With optB88-vdW, we obtain for TaPtS4 (space group No. 10) a volume of 20.3 Å^3/atom. With PBEsol, we obtain for YAl2BN4 (space group No. 8) (at 6 gigapascals) a volume of 9.4 Å^3/atom. With PBEsol, we obtain for cubic BaZrO3 (space group No. 221) (at 6 gigapascals) a volume of 14.2 Å^3/atom. Measurements on BaZrO3 (Pm-3m) at ambient pressure find a volume of 14.73 Å³/atom (diffraction). Calculations on IrPt2 (space group Immm) (+2% biaxial strain in the (001) plane) with PET-OMAD-S (machine-learned potential) yield a volume of 15.0 Å^3/atom. With PBEsol, we obtain for Ti2Hf2VN5 (space group No. 107) a volume of 10.1 Å^3/atom. Calculations on Ti4ZnSnC2 (space group No. 187) with PBE yield a volume of 14.5 Å^3/atom. Calculations on La2NiTiO6 (space group Fm-3m) with PET-OMat-S (machine-learned potential) yield a volume of 12.1 Å^3/atom. Calculations on Sn3SiGe4 (space group P-43m) (+0.8% biaxial strain in the (001) plane) with PET-MAD-S 1.6 (machine-learned potential) yield a volume of 27.1 Å^3/atom.